Crystal, Symmetry, Case, lab value, Theory, Volume [Å³ per atom]
W, Pm-3n, +0.75% biaxial strain in the (001) plane, unstrained W (Pm-3n): volume = 16.42 Å³/atom (diffraction), r2SCAN, 16.3
SnGeO4, Cmmm, -, -, HSEsol, 10.4